First-principles data

Within PET-OMat-S (machine-learned potential), AlCoRhNi (Pmmm) is found to have a volume per atom of 12.3 Å3/atom. Within DFT-HSE06, Li2KP (R-3m, no. 166) is found to have a volume per atom of 21.9 Å3/atom. Measurements on Mg2SiO4 (Fd-3m) find a volume of 9.36 Å³/atom (diffraction). Within r²SCAN+D3(BJ), magnesium orthosilicate (Mg2SiO4) (Fd-3m, no. 227) is found to have a volume per atom of 9.3 Å3/atom. ZnSr2Ba2 (P4/mmm, no. 123) was studied in rMS-RPBEl, where its volume per atom equals 55.8 Å3/atom. Within DFT-r2SCAN, ordered BeCdS0.5Te1.5 (Pmm2, no. 25) is found to have a volume per atom of 26.1 Å3/atom. PbCO2Cl (C2/m, no. 12) was studied in vdW-DF-C09, where its volume per atom equals 16.1 Å3/atom. In the lab, unstrained InNbO4 (P2/c) shows a volume of 11.96 Å³/atom (diffraction). Within DFT-PBEsol, indium niobate (InNbO4) (Pnc2, no. 30) (-2.4% isotropic strain within the (001) plane) is found to have a volume per atom of 11.8 Å3/atom. ordered BeMg0.5Cd0.5Se2 (I-4, no. 82) was studied in mBEEF, where its volume per atom equals 21.7 Å3/atom.